Calculated properties

[r2SCAN+rVV10] tetragonal Ag2TeI4 (I4/m): heat of formation = -0.2 eV per atom
[r2SCAN] orthorhombic Ti2Ga (Cmcm): heat of formation = -0.4 eV per atom [experiment: Ti2Ga (P63/mmc): formation enthalpy -117 kJ/mol (powder, 298 K, direct synthesis calorimetry)]
[r2SCAN] orthorhombic Ce4OS4Cl2 (Cmc2_1): heat of formation = -2.7 eV per atom
[r2SCAN] orthorhombic Au3Zn (Cmce): heat of formation = -0.1 eV per atom
[r2SCAN] FeAl6Si2 (P-62m): heat of formation = 0.0 eV per atom
[r2SCAN+rVV10] NaCePdSe3 (P21/m): heat of formation = -1.3 eV per atom
[r2SCAN] monoclinic Ca2AgAl2 (C2/m): heat of formation = -0.3 eV per atom
[r2SCAN] monoclinic Ra2EuBiO6 (C2/m): heat of formation = -2.4 eV per atom
[r2SCAN] ScCrAl5 (P4/mmm): heat of formation = -0.3 eV per atom
[r2SCAN] tetragonal Ba5MgGa2 (I4/mcm): heat of formation = -0.3 eV per atom
[r2SCAN] orthorhombic PrPtSn (Pnma): heat of formation = -1.1 eV per atom
[r2SCAN] monoclinic Y2PtGe (P2_1/m): heat of formation = -1.2 eV per atom
[r2SCAN] tetragonal MnAuAl (P4/mmm): heat of formation = -0.3 eV per atom
[r2SCAN] rhombohedral MgMn4S8 (R-3m): heat of formation = -0.9 eV per atom
[r2SCAN] V8Rh (I4/mmm): heat of formation = -0.2 eV per atom
[r2SCAN] tetragonal LaAu2InAl (P4/nmm): heat of formation = -0.8 eV per atom
[r2SCAN] tetragonal BaSr2CaPt (P4/mmm): heat of formation = -0.4 eV per atom
[r2SCAN] tetragonal Mn2FeNiN (P4/mmm): heat of formation = -0.3 eV per atom
[r2SCAN] monoclinic Cs2SrCeO4 (P2/m): heat of formation = -2.6 eV per atom
[r2SCAN+rVV10] triclinic C12H9NO3 (P-1): heat of formation = 0.0 eV per atom
[r2SCAN] monoclinic Mg2MnSc2S6 (C2/m): heat of formation = -1.8 eV per atom
[r2SCAN] orthorhombic Zn4Ga3 (Immm): heat of formation = 0.1 eV per atom
[r2SCAN] orthorhombic DyMn2 (Cmcm): heat of formation = -0.1 eV per atom
[r2SCAN+rVV10] monoclinic Ba2MgIn2As4 (C2/m): heat of formation = -0.9 eV per atom